## HfCo6Ge4Si2 (No. 187), -1% isotropic strain within the (11-20) plane
MACE-MPA-0 (machine-learned potential) results
atomic volume: 12.7 Å³/atom

## TaNbP2 (No. 44), +1% isotropic strain within the (001) plane
DFT-PBE results
atomic volume: 16.1 Å³/atom

## TiMo3Se4Te4 (No. 156), -1% isotropic strain within the (0001) plane
PBE+D3(BJ) results
atomic volume: 21.7 Å³/atom

## Nb4VSe8 (No. 194), at p = 4 GPa
PET-OMat-S (machine-learned potential) results
atomic volume: 19.9 Å³/atom

## delta′-NbN (No. 194)
DFT-PBEsol results
atomic volume: 10.4 Å³/atom
expt.: volume = 10.55 Å³/atom (diffraction)

## Ti2NbTa2Si5 (No. 160)
PET-OMAD-S (machine-learned potential) results
atomic volume: 16.3 Å³/atom

## hexagonal NiTe
DFT-r2SCAN results
atomic volume: 18.3 Å³/atom
expt.: volume = 18.45 Å³/atom (diffraction)

## Nb2CN (No. 6), -2% isotropic strain within the (100) plane
DFT-PBEsol results
atomic volume: 10.5 Å³/atom